DFT results

Within GGA-PBEsol, Ti5Pb (space group Cmmm) (remark: without LO-TO splitting) is found to have a top optical phonon of 276 cm-1. Within GGA-PBEsol, TiVSiC₃ (space group P3m1) is found to have an energy of formation of 0.00 eV/atom. Within GGA-PBEsol, ZnCuAgGeTe₄ (space group I-4) (+1.5% (001) biaxial strain, out-of-plane dimension fixed) is found to have a lowest optical phonon at the zone centre (negative if imaginary) of 43.64 cm⁻¹. Within r²SCAN, Mg2SrWO6 (space group C2/m) is found to have a mean distance from the Mg site to its 5 nearest neighbours of 2.026 Å. Within r²SCAN, Zn₂PdTa₃ (space group P4/mmm) is found to have a lattice constant a of 3.429 Å, a lattice constant c of 8.208 Å, a density of 13.42 g/cm³, a mean distance to the nearest neighbour of 2.731 Å and a mean distance from Ta to its 8 nearest neighbours of 2.771 Å. Sn₂TiHf (space group P4/mmm) was studied in LDA, where its density of states within about 0.2 eV of the Fermi level equals 0.589 states/eV per atom and its mean Fermi velocity equals 4.449 10⁵ m/s. IrTi₂Ge₅ (space group C222) was studied in GGA-PBEsol (remark: without LO-TO splitting), where its top optical phonon equals 297 cm-1. Within GGA-PBEsol, CsRbAgSb (space group Ama2) (+1.5% biaxial strain in the (001) plane) is found to have a lowest optical phonon at the zone centre (negative if imaginary) of 30.02 cm⁻¹. Within HSE06, SnGa₂Te (space group I-42d) is found to have a volume of 30.1 Å³/atom. Cu₄ZrHf (space group F-43m) was studied in GGA-PBEsol, where its volume equals 14.4 Å³/atom. Within AM05, Bi2O2Se (space group I4/mmm) (+3% shear strain between [001] and [110]) (remark: without LO-TO splitting) is found to have a top optical phonon of 442 cm-1. GaMgY (space group P6₃mc) (at 4 GPa) was studied in WC, where its volume equals 20.7 Å³/atom. As measured, GaMgY (P-62m) at ambient pressure has a volume of 22.47 Å³/atom (293 K, diffraction). Within MACE-MPA-0 (machine-learned potential), AlGa₄Sb₅ (space group Imm2) (strained +4.5% in shear between [001] and [010]) is found to have a lowest optical phonon at the zone centre (negative if imaginary) of 45.74 cm⁻¹. Within r²SCAN, Bi₄Ga₄CdTe (space group R3m) (ε_biax = +3% in the (11-20) plane) (remark: without LO-TO splitting) is found to have a top optical phonon of 179 cm-1. B1 SrO (ε_biax = +2.4% in the (110) plane) was studied in WC, where its volume equals 17.4 Å³/atom. As measured, unstrained SrO (Fm-3m) has a volume of 17.19 Å³/atom (298 K, diffraction). LaNa₂AgI₆ (space group R3) (lattice fixed to that of KNa₂LaI₆) was studied in AM05, where its computed smallest direct gap equals 2.942 eV.